How well do first-principles methods describe Cs2CdBr4 (Pnma)?

Volume. Experiment gives 40.60 Å³/atom (diffraction). Calculations give 41.79 Å³/atom with r²SCAN and 39.29 Å³/atom with r2SCAN+rVV10.